Q: What does HSE03 give for Al4 Ba2 Ga3 Ge1 [P4̄m2, No. 115]?
A: The calculated energy gap is 0.0 eV.

Task: estimate the hybrid DFT (HSE06) result for NpAsS [P4/nmm] (+1% biaxial strain in the (001) plane).
Answer: calculated energy gap 0.0 eV

Q: What does hybrid DFT (HSE06) give for Zn3Sn4GeO8 [Pm] (at 3 GPa)?
A: The calculated energy gap is 0.9 eV.

Task: estimate the DFT (r2SCAN) result for AgCNS [C2/c] (+3% uniaxial strain along [100]).
Answer: calculated energy gap 2.7 eV
As measured, AgCNS (C2/c) has a band gap of 3.4 eV (powder, nanostructure, diffuse reflectance).

Task: estimate the HISS result for Hf2NbGa [Cmcm] (on the lattice of Hf2NbAl).
Answer: calculated energy gap 0.0 eV

Q: What does r²SCAN+D3(BJ) give for Br1 Cl1 Ga2 Te2 [P1, No. 1] (Cm atomic arrangement)?
A: The calculated energy gap is 1.4 eV.

Q: What does GW (G0W0@HSE06) give for CuPt-ordered InGaAs₂ [R3m, No. 160]?
A: The calculated energy gap is 0.7 eV.
Measurements on Ga0.5In0.5As (alloy, F-43m) find a band gap of 0.75 eV.

Q: What does DFT (PBEsol) give for Pd3 Rh5 W1 [Imm2, No. 44]?
A: The calculated energy gap is 0.0 eV.

Q: What does r²SCAN+rVV10 give for Ge3S2Te4 [P3m1] (+1% biaxial strain in the (0001) plane)?
A: The calculated energy gap is 0.0 eV.

Q: What does WC give for Cr1 Rh6 Ru1 [P4/mmm, No. 123]?
A: The calculated energy gap is 0.0 eV.

Task: estimate the hybrid DFT (HSE06) result for tetragonal SrHfO₃ [I4/mcm, No. 140] (+1.5% [110] uniaxial strain).
Answer: calculated energy gap 5.6 eV
Experimentally, unstrained SrHfO3 (cubic perovskite, Pm-3m) has a band gap of 6.1 eV.

Task: estimate the DFT (PBEsol) result for Au2 Cu1 Pb1 S4 [I4̄2m, No. 121].
Answer: calculated energy gap 0.0 eV

Task: estimate the hybrid DFT (HSE06) result for C6 Ge2 Si5 Sn3 [P3m1, No. 156].
Answer: calculated energy gap 0.0 eV

Task: estimate the DSH result for Ge2 O7 Sc2 [C2/m, No. 12] (pressurized to 9 GPa).
Answer: calculated energy gap 8.0 eV

Q: What does vdW-DF3-opt2 give for CuBiTe3 [Cmc21]?
A: The calculated energy gap is 0.2 eV.

Task: estimate the DFT (PBEsol) result for C3 Ge4 Si5 [Pm, No. 6] (pressurized to 12 GPa).
Answer: calculated energy gap 0.0 eV